Computed values

r2SCAN predicts that Al2Co3Ti2 (R3m) has a formation energy per atom of -0.07 eV atom⁻¹.
PBEsol predicts that C3Ta2 (Cmcm) has a formation energy per atom of 0.33 eV atom⁻¹.
HSE06 gives RhSi5U (P4/mmm) a formation energy per atom of -0.33 eV atom⁻¹.
LDA gives C10H6Se2 (P-1) (remark: doubtful: it includes the strain energy of another functional's geometry) a formation energy per atom of 0.24 eV atom⁻¹.
PET-MAD-S 1.6 (machine-learned potential) gives AuZn2Ag (P4/mmm) a G_H of 22.01 GPa, a Young's modulus (Voigt–Reuss–Hill average) of 61.40 GPa, an elastic stiffness coefficient c11 of 101.1 GPa, an elastic stiffness coefficient c12 of 95.70 GPa, an elastic stiffness coefficient c13 of 93.23 GPa and an elastic stiffness coefficient c33 of 111.4 GPa.
SCAN+rVV10 gives AuCd3Sr4 (Pmm2) (remark: doubtful: it includes the strain energy of another functional's geometry) a formation energy per atom of -0.50 eV atom⁻¹.
r2SCAN predicts that TaTi3V6W2 (R3m) has a cell length a of 5.072 Å, a unit cell dimension c of 24.78 Å, a density of 9.005 g/cc and an average nearest-neighbor distance of 2.673 Å.
PET-MAD-S 1.6 (machine-learned potential) predicts that Mo2O4Zn (Fd-3m) (-1.5% uniaxial strain parallel to [110]) has a ΔE vs. the undeformed cell of 0.095 meV/atom and a uniaxial tensile stress (negative in compression) of -0.250 GPa.
r²SCAN+D3(BJ) gives C7H13Cl2N (P212121) (under 1 GPa) a wavenumber of the lowest-lying optical phonon at the Brillouin zone centre (negative if imaginary) of 30.31 cm^-1.
r²SCANh predicts that Al8AsN2P3Sb2 (C2) (lattice fixed to that of Ga8N2AsP3Sb2) has a lowest photon energy hν with α ≥ 10 μm⁻¹ of 2.713 eV, a R at 589 nm of 28.61 %, an index of refraction at 589 nm of 3.300, an extinction coefficient at 589 nm of 0.003, an index of refraction at 193 nm of 1.949 and an extinction coefficient at 193 nm of 2.598.
r²SCAN+D3(BJ) predicts that CO2 (P42/mnm) (under 4 GPa) has an average volume per atom of 11.2 Å3/atom. In the lab, CO2 (Pa-3) at ambient pressure shows a volume of 14.82 Å³/atom (150 K, diffraction).
HSE06 gives MnGa2SbO8 (Cmmm) (at 15 GPa) a magnetization M of 0.17 μB per atom.
r2SCAN predicts that MoNb4Re (Cmmm) (under 1.5 GPa) has an average volume per atom of 16.8 Å3/atom.
MS-PBEl gives CaIr2Sn7 (I4/mmm) (remark: doubtful: it includes the strain energy of another functional's geometry) a formation energy per atom of -0.33 eV atom⁻¹.
r2SCAN predicts that Cd2SnTe5Zn2 (Cc) (remark: doubtful) has a direction-averaged hole mass m_h (harmonic mean) of 0.696 m0.
r2SCAN predicts that CaSbSr (I4/mmm) has an average volume per atom of 34.7 Å3/atom.
HSE06 gives Mg5STe5Zn (P3m1) a CBM effective mass of 0.20 m0.
HSE06+D3(BJ) predicts that CH4N2Te (P21/c) has a compression modulus of 12 GPa.
GW (G₀W₀@PBEsol) predicts that rhombohedral S (R-3) (-2.25% biaxial strain in the (11-20) plane, other dimensions held) has a lowest photon energy hν with α ≥ 10 μm⁻¹ of 4.499 eV, a R at 589 nm of 17.19 %, an index of refraction at 589 nm of 2.417, an extinction coefficient at 589 nm of 0.000, an index of refraction at 193 nm of 2.215 and an extinction coefficient at 193 nm of 1.565. As measured, unstrained S (amorphous) has a refractive index of 1.998 (at 589 nm, 298 K).
r2SCAN predicts that a nanosheet of I3Pu has a computed band gap of 0.29 eV.
r2SCAN predicts that AgAu6Nb (C2/m) has a computed band gap of 0.00 eV.
PBEsol gives ilmenite-type O3SnZn (R-3) (-0.5% uniaxial strain parallel to [0001]) a computed band gap of 1.39 eV. When unstrained O3SnZn (R-3) is measured, the optical gap is 3.7 eV (at an unstated temperature, by optical absorption).
SCAN predicts that AlB6Sb7 (R3) has a computed minimum vertical band gap of 1.935 eV.
r2SCAN gives Hg3S2Te2Zn (P3m1) an average volume per atom of 29.0 Å3/atom.
r2SCAN predicts that CCo3Rh (Pm-3m) has a N(E) within ~0.2 eV of E_F of 0.821 states/eV per atom, an electron spin polarization in an energy window around E_F of -68.99 % and a largest single-site spin moment (m_max) of 1.832 Bohr magnetons.
r2SCAN gives RhSn4 (P3121) (under 1.5 GPa) an average volume per atom of 22.9 Å3/atom.
PET-MAD-S 1.6 (machine-learned potential) gives AlGaInP3 (P3m1) (remark: without LO-TO splitting) a highest optical phonon frequency at Γ of 439 cm^-1.
BEEF-vdW gives MnO8V3Zn2 (R-3m) ((0001) in-plane biaxial strain of +0.75%) a N(E) within ~0.4 eV of E_F of 0.558 states/eV per atom, an electron spin polarization in an energy window around E_F of 89.45 % and a largest single-site spin moment (m_max) of 3.894 Bohr magnetons.
PBEsol predicts that BaCd2Ge2Li2 (R-3m) (+1% uniaxial strain parallel to [1-100]) has a N(E) within ~0.2 eV of E_F of 0.268 states/eV per atom, a ΔE vs. the undeformed cell of 0.495 meV/atom and a uniaxial tensile stress (negative in compression) of 0.790 GPa.
optPBE-vdW gives F5In2OW (I4mm) (under 12 GPa) a N(E) within ~0.2 eV of E_F of 0.596 states/eV per atom.
r2SCAN predicts that MoIrSi (Pnma) has a density of 12.41 g/cc, an average nearest-neighbor distance of 2.400 Å, a cell length a of 6.182 Å, a unit-cell parameter b of 3.868 Å, a unit cell dimension c of 7.079 Å and an average nearest-neighbor distance at the 4-coordinate Ir site of 2.393 Å.
EAM (force field) predicts that hcp Mg (P63/mmc) (+3% biaxial strain in the (0001) plane) has a ΔE vs. the undeformed cell of 11.17 meV/atom and an average of the two in-plane principal stresses (tension taken as positive) of 2.498 GPa.